Computed values

WC predicts that Zr4AlN2 (Cmcm) (remark: doubtful: it includes the strain energy of another functional's geometry) has a formation energy of -1.43 eV per atom.
r2SCAN+D3(BJ) gives a sheet of HfSn2S2Se4 (C2/m) (1 layer) a formation energy of -0.75 eV per atom.
r²SCAN gives TaVSi (P4/nmm, tetragonal) a formation energy of -0.63 eV per atom.
GGA-PBEsol gives NbIr2 (I4_1/amd, tetragonal) a formation energy of -0.58 eV per atom.
r²SCAN gives Nb4Fe2NiPtSn4 (I-4) a formation energy of -0.29 eV per atom.
r²SCAN predicts that Ga4Ge2SeS (I-4) has a formation energy of -0.37 eV per atom.
When BiF3 (phase not stated) is measured, the formation enthalpy is -909.2 kJ/mol, or -2.356 eV/atom (298.15 K). HSE predicts that bismuth trifluoride (BiF3) (Cmcm, orthorhombic) has a formation energy of -2.43 eV per atom.
rMS-RPBEl gives Mg2B (C2/m) a formation energy of -0.05 eV per atom.
GGA-PBEsol predicts that Mg4Ag5AuInHg (P2/m, monoclinic) has a formation energy of -0.24 eV per atom.
TM gives MnPdAl2 (P4/mmm, tetragonal) (remark: doubtful: it includes the strain energy of another functional's geometry) a formation energy of -0.57 eV per atom.
TM predicts that V5Ru2 (C2/m, monoclinic) (remark: doubtful: it includes the strain energy of another functional's geometry) has a formation energy of -0.33 eV per atom.
r²SCAN predicts that Ag2GeO3 (Cmc21) has a formation energy of -0.97 eV per atom.
PET-OMat-S (machine-learned potential) gives Co2Ag3Al3 (Cm, monoclinic) a formation energy of -0.07 eV per atom.
HSE gives BaSrUCoO6 (F-43m, cubic) a formation energy of -2.75 eV per atom.
HSE gives MgAg2SiTe2S2 (C2) (remark: doubtful: it includes the strain energy of another functional's geometry) a formation energy of -0.54 eV per atom.
GGA-PBEsol gives RuSnSe (P21/c) a formation energy of -0.27 eV per atom.
r²SCAN gives Pt2PdSi4 (R-3m, rhombohedral) a formation energy of -0.48 eV per atom.
PET-MAD-S 1.6 (machine-learned potential) predicts that TiRh2Al (I4/mmm) has a formation energy of -1.07 eV per atom.
rVV10 predicts that a sheet of Zr2TaS6 (C2/m) (1 layer) has a formation energy of -1.40 eV per atom.
HSE predicts that Zr4Co (Ibam, orthorhombic) (remark: doubtful: it includes the strain energy of another functional's geometry) has a formation energy of 0.03 eV per atom.
r²SCAN predicts that Mg3ZnO4 (Pm) (remark: doubtful: it includes the strain energy of another functional's geometry) has a formation energy of -2.60 eV per atom.
SevenNet-l3i5 (machine-learned potential) predicts that HfZrC (P3m1) has a formation energy of -0.73 eV per atom.
HSE gives Hf4MoPd3 (P4/mmm, tetragonal) (remark: doubtful: it includes the strain energy of another functional's geometry) a formation energy of -0.57 eV per atom.
HSE gives monoclinic aluminum niobate a formation energy of -3.01 eV per atom.
r2SCAN+SOC predicts that In3Ga2Te5 (I4/mmm, tetragonal) (remark: doubtful: it includes the strain energy of another functional's geometry) has a formation energy of -0.30 eV per atom.
RPA@r2SCAN predicts that MoW3Pt4 (Fmm2) has a formation energy of -0.29 eV per atom.
r²SCAN gives SrLa5In6 (Immm, orthorhombic) a formation energy of -0.62 eV per atom.
GGA-PBEsol predicts that ScAuGa (P6_3/mmc, hexagonal) has a formation energy of -0.78 eV per atom.
GGA-PBEsol gives Mg2Zn8Se2Te5S3 (Pm, monoclinic) a formation energy of -0.64 eV per atom.
Measurements on NbB2 (P6/mmm) find a formation enthalpy of -0.8841 eV/atom (298 K, fluorine bomb calorimetry). GGA-PBEsol gives niobium diboride (NbB2) (P6_3/mmc, hexagonal) a formation energy of -0.69 eV per atom.
r²SCAN gives Os4SiGe3 (R3, rhombohedral) a formation energy of -0.01 eV per atom.
r²SCAN predicts that NaBTiO4 (I-4, tetragonal) has a formation energy of -2.78 eV per atom.